First-principles data

At the HISS+SOC level, InGaWO6(100) (P-42_1m) (7.0-Å-thick slab) (remark: doubtful: the cells may differ in a second way, such as a distortion that only some of them made, so their differences needn't come from the stated change) shows a calculated minimum direct energy gap of 4.753 eV.

At the r2SCAN level, Ce2N2Se(11-20) (P-3m1) (3.9-Å-thick slab) shows a calculated minimum direct energy gap of 1.438 eV.

According to HSE06, CaTl2Br4(100) (C2/m) (18.3-Å-thick slab) has a calculated minimum direct energy gap of 4.412 eV.

At the TM level, BeHgS2 (Pmn2_1) shows a calculated minimum direct energy gap of 1.289 eV.

According to HSE06+D3(BJ), In2Ga4Te5Se (Cm) has a calculated minimum direct energy gap of 1.537 eV and a hole effective mass (harmonic mean over directions) of 0.381 m0.

According to HSEsol, a 2D form of Hf3S4Se2 (P31m) (1-layer slab) has a calculated minimum direct energy gap of 2.428 eV.

At the HSE06+D3 level, a sheet of In2GaTeSe2 (Cm) (1 layer) shows a calculated minimum direct energy gap of 2.221 eV.

At the PBEsol level, Cs2S (Pnma) shows a calculated minimum direct energy gap of 2.272 eV.

At the PBEsol level, GaAlNAs(100) (Pmn2_1) (3.5-Å-thick slab) shows a calculated minimum direct energy gap of 2.021 eV.

According to optB88-vdW, Pb4SnSeTe4(11-20) (R-3m) (9.0-Å-thick slab) has a calculated minimum direct energy gap of 0.891 eV.

According to HSE06, K2MgH4(001) (I4/mmm) (20.1-Å-thick slab) has a calculated minimum direct energy gap of 3.573 eV.

At the HSE06 level, RbK2Bi(11-20) (P-6m2) (15.4-Å-thick slab) shows a calculated minimum direct energy gap of 0.221 eV.

At the PBEsol level, Bi2O2Se(001) (C2/c) (5.7-Å-thick slab) shows a calculated minimum direct energy gap of 2.051 eV.

According to HSE06, BaHgAsF(100) (P4/nmm) (8.9-Å-thick slab) has a calculated minimum direct energy gap of 1.285 eV.

At the HSE06 level, PbCd2Se3(010) (C2/c) (6.2-Å-thick slab) shows a calculated minimum direct energy gap of 1.066 eV.

According to HSE06, RbLiO (Pnma) has a calculated minimum direct energy gap of 3.977 eV.

According to SCAN+rVV10, ScIn2N3 (Immm) has a calculated minimum direct energy gap of 1.746 eV.

According to BEEF-vdW, the (010) surface of Sn5S6 (C2/m) (11.2 Å film) has a calculated minimum direct energy gap of 0.674 eV.

According to LDA, the (10-11) surface of KBS2 (R-3c) (10.7 Å film) has a calculated minimum direct energy gap of 2.349 eV.

According to HISS, a 2D form of CoSeBr (C2/m) (4 ML) has a calculated minimum direct energy gap of 2.425 eV and a hole effective mass (harmonic mean over directions) of 2.169 m0.

According to HSEsol, HgZn2S3 (R3m) has a calculated minimum direct energy gap of 1.633 eV.

At the HSE06+D3(BJ) level, a 2D form of Bi4Sb2SeTe8 (Cm) (1-layer slab) shows a calculated minimum direct energy gap of 1.387 eV.

At the LDA level, BaZrN2(100) (P4/nmm) (8.3-Å-thick slab) shows a calculated minimum direct energy gap of 1.664 eV. As measured, bulk BaZrN2 (P4/nmm) has a smallest direct gap of 1.99 eV (298 K, diffuse reflectance).

According to HSE06, BaCuBSe3(001) (C2/m) (21.2-Å-thick slab) has a calculated minimum direct energy gap of 1.831 eV.

At the HSE06 level, the (001) surface of La2WN4 (Fddd) (9.8 Å film) shows a calculated minimum direct energy gap of 2.201 eV.

According to HSE06, KGeNO(100) (Pca2_1) (8.6-Å-thick slab) has a calculated minimum direct energy gap of 3.570 eV.

According to HISS, InGa3N4(100) (I-42m) (9.3-Å-thick slab) has a calculated minimum direct energy gap of 2.043 eV. As measured, InGa3N4 (alloy, P63mc) has a band gap of 2.55 eV (film, 105 nm, 295 K, optical transmission).

According to HSE06, the (110) surface of La3CuO6 (P2/m) (6.3 Å film) has a calculated minimum direct energy gap of 2.572 eV.

At the HSE06 level, Rb2CdF2Cl2(100) (I4/mmm) (9.1-Å-thick slab) shows a calculated minimum direct energy gap of 5.274 eV.

According to SCAN+rVV10, a 2D form of GeSSe (P2_1/c) (1-layer slab) has a calculated minimum direct energy gap of 2.608 eV.

According to r2SCAN+D3(BJ)-ATM, SrTeO4(001) (Pbcn) (7.6-Å-thick slab) has a calculated minimum direct energy gap of 2.748 eV.

At the HSE12s level, Al2BP3(100) (Imm2) (7.2-Å-thick slab) shows a calculated minimum direct energy gap of 1.576 eV.